Simulation summary

formula & space group & system & experimental value & functional & remark & result \\
\hline
Ba2AlO4 & I4/mmm & - & - & HSE & doubtful: the run may have ended in a false, metastable or unconverged electronic or spin state & shear modulus (Hill average) 48.53 GPa; Young's modulus (Hill average) 124.3 GPa; elastic constant C12 88.73 GPa; elastic constant C13 56.02 GPa \\
CaCo2Si2 & I4/mmm & - & - & HISS+SOC & - & volume 14.5 Å³/atom \\
cubic TiCo7 & Fm-3m & -0.75% equibiaxial strain in (001) & - & DFT-LDA & - & net moment 0.97 μB/atom \\
orthorhombic ScTe2 & Immm & - & - & MS-B86bl & doubtful: it includes the strain energy of another functional's geometry & energy of formation -1.03 eV/atom \\
rhombohedral niobium gallium carbide & R3m & - & - & r²SCAN+SOC & - & density of states within about 0.2 eV of the Fermi level 0.381 states/eV per atom; mean Fermi velocity 4.970 10⁵ m/s \\
Hf3NbSe7Te & P3m1 & - & - & rev-vdW-DF2 & - & energy of formation -1.16 eV/atom \\
zinc aluminate spinel & - & uniaxial strain ∥ [110]: -0.5% & - & PET-OMat-S (machine-learned potential) & - & energy relative to the unstrained cell 0.221 meV/atom; uniaxial stress, positive in tension -1.435 GPa \\
NaHSe & P4mm & - & - & N12 & - & mean electron mass 0.37 m_e \\
tetragonal UPd2Si2 & I4/mmm & - & volume = 17.67 Å³/atom (diffraction) & PET-OMat-S (machine-learned potential) & - & volume 17.0 Å³/atom \\
tetragonal MnNi5Fe2 & I4/mmm & - & - & PET-OMat-S (machine-learned potential) & - & elastic constant C44 123.8 GPa; Poisson's ratio (Hill average) 0.285; longitudinal speed of sound in a polycrystal 5.765 km/s; transverse speed of sound in a polycrystal 3.163 km/s; elastic Debye temperature 468.8 K \\
Cr3Si-type Mo3Al & - & uniaxial strain ∥ [111]: -1% & - & EAM (force field) & - & volume 16.4 Å³/atom \\
cubic Mg2SnSe4 & Fd-3m & (001) biaxial strain, ε_∥ = +1.6%, ε_⊥ = 0 & - & r²SCAN & - & mean distance to the nearest neighbour 2.629 Å; shortest distance from Se to its first shell of neighbours 2.594 Å; longest distance from Se to its first shell of neighbours 2.736 Å \\